Calculated properties

## TiVGe (I4/mmm)
WC results
calculated band gap: 0.00 eV

## VSnSe3Te (Cm)
r2SCAN+D3(BJ) results
calculated band gap: 0.00 eV

## FeCuSr2O3S (P4/nmm)
HSE06 hybrid DFT results
largest spin moment on one atom: 4.152 μB
experiment: ordered moment = 3.42 μB (for Fe, 1.5 K, neutron powder diffraction)

## TiRuNi3Al3 (Amm2), +0.8% uniaxial strain along [100]
GGA-PBEsol results
volume: 12.5 Å³ per atom

## Ga7As6Sb (R3m), biaxially strained by +2% in the (0001) plane
r2SCAN meta-GGA results
energy relative to the unstrained cell: 8.658 meV/atom
mean in-plane stress, positive in tension: 2.931 GPa

## AlCu4 (P2_13), biaxially strained by +3% in the (001) plane
vdW-DF3-opt2 results
remark: doubtful
energy relative to the unstrained cell: 8.265 meV/atom

## In5Co4Mn (P4/mmm)
GGA-PBEsol results
magnetic moment: 0.25 μB per atom

## Al3Cu8CoTi4 (P4/mmm), biaxially strained by +0.8% in the (001) plane
EAM (force field) results
remark: doubtful: it relaxed to a cell whose proportions differ from the given one's by over 8%
energy relative to the unstrained cell: 0.176 meV/atom
mean in-plane stress, positive in tension: 0.240 GPa